Calculations on Sb4Bi3Br3 (space group C2/m) with PBE yield a V/N of 35.0 Å^3/atom.
Calculations on Zn2TiSnO6 (space group C2/m) with PBE0 yield a computed band gap of 4.62 eV.
With PBEsol, we obtain for tungsten triselenide (space group P21/c) an average distance from the Se site to its first coordination shell of 2.455 Å.
With PBE+D3(BJ), we obtain for Mo4SSe5Te2 (space group Pm) ([010] axis strained uniaxially by -0.75%) a V/N of 20.3 Å^3/atom.
With PET-OMat-S (machine-learned potential), we obtain for Fe5CoNi4 (space group C2/m) ([010]–[001] shear strain: +2.25%) an energy relative to the unstrained structure of 2.070 meV atom⁻¹ and a shear component of the stress tensor of 2.636 GPa.
Calculations on MgPbS2 (space group Pmmn) (+2% uniaxial deformation along [100], cell otherwise fixed) with MACE-MPA-0 (machine-learned potential) yield an energy relative to the unstrained structure of 2.843 meV atom⁻¹ and a stress along the uniaxial loading direction (positive for tension) of 1.972 GPa.
Calculations on ZnMn3O7 (space group R-3) (-1% (0001) biaxial strain) with PBEsol yield a V/N of 10.5 Å^3/atom.
With EAM (force field), we obtain for CoCu (space group C2/m) a bulk modulus B_0 of 133 GPa.
When InTe (Fm-3m) is measured, the volume is 29.22 Å³/atom (diffraction). Calculations on InTe (space group Fm-3m) with PET-OMat-S (machine-learned potential) yield a V/N of 31.1 Å^3/atom.
With r2SCAN, we obtain for Ta4Ru2N3 (space group C2/m) (-0.75% (001) biaxial strain) a distance from ruthenium to the furthest atom in its first coordination sphere of 2.207 Å and a strain perpendicular to the (001) plane of 0.805 %.
With PBE, we obtain for a 2D slab of Bi3SbTe6 (+1.2% in-plane biaxial strain) an electron affinity of 4.48 eV.
Calculations on SnGeS3Se (space group P1) (+3% biaxial strain in (001), no Poisson relaxation) with r2SCAN yield a computed minimum direct band gap of 2.401 eV.
Calculations on Be4TeSe3 (space group P-43m) with r2SCAN yield a formation energy per atom of -0.79 eV/atom.
With PBEsol, we obtain for H2CdSiO4 (space group Pm) a formation energy per atom of -1.68 eV/atom.
As measured, Ag (Fm-3m) has a volume of 17.05 Å³/atom (293 K, diffraction). With EAM (force field), we obtain for silver (space group Fm-3m) a V/N of 17.1 Å^3/atom.
Calculations on ScGa3O6 (space group Cm) (+1% (001) biaxial strain) with PBEsol yield a CBM effective mass of 0.29 m_e.